Computed values

According to r²SCAN, the yttrium gold hydride YAuH₂ (Cmcm) has an atomic volume of 13.3 Å³/atom.
At the r²SCAN level, Ni2In-type calcium hydride (P6₃/mmc) shows an atomic volume of 11.1 Å³/atom. In experiments on CaH2 (Pnma), the volume is 11.98 Å³/atom (diffraction).
At the r²SCAN level, the Ce-Y-Ga compound CeYGa₄ (P6/mmm) shows an atomic volume of 21.7 Å³/atom.
According to r²SCAN, the lithium tin silicide Li₈SnSi (C2/m) has an atomic volume of 16.7 Å³/atom.
At the r²SCAN level, the magnesium rhodium boride MgRh₃B (Pm3̄m) shows an atomic volume of 13.5 Å³/atom.
At the GGA-PBE level, NdRh2Ge2 (I4/mmm) shows an atomic volume of 18.4 Å³/atom. Experiment gives it a volume of 17.87 Å³/atom (diffraction).
At the r²SCAN level, the radium thulium oxide Ra₃Tm₄O₉ (R3̄) shows an atomic volume of 16.7 Å³/atom.
According to r²SCAN+rVV10, ruthenium(III) bromide (R3̄) has an atomic volume of 26.3 Å³/atom. Experiment gives RuBr3 (P63/mcm) a volume of 26.69 Å³/atom (293 K, diffraction).
According to r²SCAN, the lithium strontium magnesium arsenide LiSr₃MgAs₃ (Pm) has an atomic volume of 27.3 Å³/atom.
At the GGA-PBE level, the Ti-Ta-Al compound Ti₃TaAl₄ (I4/mmm) shows an atomic volume of 16.3 Å³/atom.
At the r²SCAN level, the rubidium protactinium tantalum selenide Rb₂PaTaSe₆ (P6₃mc) shows an atomic volume of 31.7 Å³/atom.
At the r²SCAN level, the strontium rhenium phosphide SrRe₂P₂ (I4/mmm) (no spin) shows an atomic volume of 19.1 Å³/atom.
According to r²SCAN, the Sr-Ni-In compound SrNiIn₂ (Cmcm) has an atomic volume of 23.5 Å³/atom.
At the r²SCAN level, the sodium erbium sulfide NaErS₂ (R3̄m) shows an atomic volume of 22.0 Å³/atom. When NaErS2 (R-3m) is measured, the volume is 22.37 Å³/atom (diffraction).
At the r²SCAN+rVV10 level, MnSbF7 (C2/m) shows an atomic volume of 16.6 Å³/atom.
According to r²SCAN+rVV10, antimony (Cmce) has an atomic volume of 32.0 Å³/atom. In the lab, Sb (R-3m) shows a volume of 30.21 Å³/atom (299 K, diffraction).
According to r²SCAN, the indium vanadium iodide InVI₃ (R3c) has an atomic volume of 35.8 Å³/atom.
According to r²SCAN, the Ho-Tl compound Ho₅Tl₃ (P6₃/mcm) has an atomic volume of 28.4 Å³/atom.
According to r²SCAN, the Li-Pt-In compound Li₂PtIn (F4̄3m) has an atomic volume of 15.8 Å³/atom.
According to r²SCAN, BeCN2 (Pna21) has an atomic volume of 6.1 Å³/atom.
At the r²SCAN level, the Na-Eu-Sn-Bi compound NaEuSnBi (Amm2) shows an atomic volume of 32.3 Å³/atom.
At the GGA-PBE level, inverse perovskite Sc₃InN shows an atomic volume of 17.9 Å³/atom. When it is measured, the volume is 17.60 Å³/atom (diffraction).
According to r²SCAN+rVV10, aluminum hydroxide (Cm) has an atomic volume of 7.4 Å³/atom. When Al(OH)3 (P21/c) is measured, the volume is 7.39 Å³/atom (diffraction).
According to r²SCAN, the potassium osmium oxide K₃OsO₅ (P3₁21) has an atomic volume of 17.9 Å³/atom.